Compound, Space group, Case, Theory, Remark, Result, observed
Ga₂InN₃, No. 8, -, PBE, -, shortest N–neighbor distance in the first coordination shell 1.948 angstrom; largest N–ligand distance in the first coordination shell 2.201 angstrom, -
WMo₂NbSe₈, No. 25, biaxially strained by -0.75% in the (010) plane, r2SCAN+D3(BJ), -, density of states within about 0.4 eV of the Fermi energy 0.307 states/eV per atom; total energy per atom referenced to zero strain 1.574 meV per atom; mean in-plane stress (negative in compression) -1.695 GPa, -
WSnO₅, No. 6, -, GW (G0W0@PBE), -, calculated energy gap 1.87 eV, -
ordered Ge₀.₇₅Si₀.₂₅O₂, No. 12, -1.6% strain applied along the [001] axis, PBEsol, -, harmonic mean of the directional hole effective masses 1.328 m_0; total energy per atom referenced to zero strain 1.583 meV per atom; σ_uniaxial (tensile > 0) -3.292 GPa, -
BiTlCs₂Br₆, No. 225, biaxially strained by +0.75% in the (001) plane, PBE, -, "calculated direct gap E_g,dir 1.735 eV", -
SnPt₃Nb₃GeSi₂, No. 6, -, r²SCAN, -, atomic volume 17.5 Å3/atom, -
CoZr₄Si, No. 124, -, PBE, -, magnetic moment 0.00 μB per atom, -
InLaSr₂, No. 225, -, PET-OMat-S (machine-learned potential), -, softest optical mode frequency at q = 0 (negative if unstable) 38.47 cm-1, -
MgIn2O4, I4/mmm, -, PBEsol, -, density of states within about 0.2 eV of the Fermi energy 0.138 states/eV per atom, -
SnHgSeTe, No. 123, -, PBE, -, density of states within about 0.2 eV of the Fermi energy 0.381 states/eV per atom; Fermi velocity averaged over the Fermi surface 6.312 10⁵ m/s, -
ZrAl3-type TlPd₃, No. 139, -, PBE, -, calculated energy gap 0.00 eV, -
gold sesquioxide (Au₂O₃), No. 43, +0.8% strain applied along the [001] axis, AM05, -, "calculated direct gap E_g,dir 1.002 eV", -
manganese bismuthide (MnBi), No. 194, 4.5 GPa, MACE-MPA-0 (machine-learned potential), -, atomic volume 21.3 Å3/atom, MnBi (P63/mmc) at ambient pressure: volume = 24.50 Å³/atom (diffraction)
tritin tetranitride (Sn₃N₄), No. 159, -, HSE06@PBE, -, calculated energy gap 1.44 eV, "Sn3N4 (γ, spinel, Fd-3m): band gap = 1.55 eV"
dilithium oxide (Li₂O), No. 225, -, HSE06@PBE, -, calculated energy gap 6.61 eV, band gap = 8.0 eV
Ca₂SrF₆, No. 139, -, LDA, without LO-TO splitting, highest optical phonon frequency at Γ 434 cm-1, -
niobium monophosphide (NbP), No. 194, -, PET-OMAD-S (machine-learned potential), -, elastic stiffness coefficient c44 196.4 GPa; Voigt-Reuss-Hill Poisson ratio ν_VRH 0.256; v_L (polycrystal) 6.934 km s⁻¹; aggregate shear-wave velocity V_S 3.973 km s⁻¹; Θ_D (elastic) 526.3 K, -
ordered TiGe₀.₅Si₁.₅, No. 13, biaxially strained by +3% in the (001) plane, rSCAN, -, density of states within about 0.4 eV of the Fermi energy 0.345 states/eV per atom, -
hafnium(IV) silicate (HfSiO₄), No. 3, -, HSE06@PBE, -, calculated energy gap 6.44 eV, HfSiO4 (amorphous): band gap = 6.0 eV
Sn₂WNbS₈, No. 156, 6 GPa, rev-vdW-DF2, -, a 3.355 angstrom; length of lattice vector c 22.69 angstrom; ρ 5.787 g/cc; ⟨d_NN⟩ 2.501 angstrom; S-site bond distance averaged over the first neighbor shell 2.620 angstrom, -
Ni₃Co₃FeMn, No. 115, biaxially strained by +1.2% in the (001) plane, LDA, -, density of states within about 0.2 eV of the Fermi energy 1.266 states/eV per atom; spin polarization near E_F 14.80 %; maximum spin magnetic moment on a single atom 2.433 μ_B, -
In₂Sc₂YN₅, No. 1, -, LDA, doubtful: it includes the strain energy of another functional's geometry, E_f -1.31 eV per atom, -
δ-tantalum(III) nitride, -, -, PBE, -, density of states within about 0.2 eV of the Fermi energy 0.425 states/eV per atom; G_H 123.6 GPa; isotropic Young's modulus in the Voigt–Reuss–Hill (VRH) scheme 329.8 GPa; elastic stiffness coefficient c11 710.7 GPa; elastic stiffness coefficient c12 140.8 GPa; elastic stiffness coefficient c44 65.15 GPa, TaN (hcp): Young's modulus = 575.6 GPa
Nb5N6, P63/mcm, "+3.6% uniaxial strain along [11-20], other dimensions held", PET-OMAD-S (machine-learned potential), -, total energy per atom referenced to zero strain 19.01 meV per atom; σ_uniaxial (tensile > 0) 15.12 GPa, -
beta-Zr₂N₂S, -, 3 GPa, PBEsol, -, (V − V_0)/V_0 -1.660 %, -
perovskite KZnF3, Pm-3m, -, r²SCAN, -, a 4.050 angstrom; ρ 4.037 g/cc; ⟨d_NN⟩ 2.193 angstrom; shortest Zn–neighbor distance in the first coordination shell 2.025 angstrom; largest Zn–ligand distance in the first coordination shell 2.025 angstrom, "a = 4.06 Å (perovskite, cubic perovskite cell), density = 4.024 g/cm³ (cubic perovskite, 295 K, X-ray density)"
WNbSSe₃, No. 156, "under biaxial strain of -3% in the (0001) plane, other dimensions fixed", GFN1-xTB (tight binding), -, density of states within about 0.2 eV of the Fermi energy 0.815 states/eV per atom; total energy per atom referenced to zero strain 15.64 meV per atom; mean in-plane stress (negative in compression) -4.788 GPa, -
indium monoantimonide (InSb), No. 129, -, rev-vdW-DF2, -, ρ 7.106 g/cc; ⟨d_NN⟩ 3.282 angstrom; a 3.282 angstrom; length of lattice vector c 10.27 angstrom; In-site bond length averaged over the 12 nearest neighbours 3.370 angstrom, InSb (F-43m): density = 5.775 g/cm³ (298 K)
PbGeS₂, No. 26, -0.5% strain applied along the [100] axis, optB88-vdW, -, "calculated direct gap E_g,dir 1.374 eV", -
HfZrO4, Cmmm, +2% uniaxial strain along [001], PBE, -, a 6.851 angstrom; lattice parameter b 6.867 angstrom; length of lattice vector c 3.310 angstrom; ρ 7.118 g/cc; ⟨d_NN⟩ 2.102 angstrom; shortest Zr–neighbor distance in the first coordination shell 2.114 angstrom, -
rock salt strontium monotelluride, No. 225, -, r²SCAN, -, "calculated direct gap E_g,dir 2.893 eV", smallest direct gap = 3.6 eV (optical spectroscopy)
Na₃H₆AsO₇, No. 146, -, MACE-MPA-0 (machine-learned potential), -, elastic stiffness coefficient c44 22.07 GPa; Voigt-Reuss-Hill Poisson ratio ν_VRH 0.283; v_L (polycrystal) 5.197 km s⁻¹; aggregate shear-wave velocity V_S 2.858 km s⁻¹; Θ_D (elastic) 439.9 K, -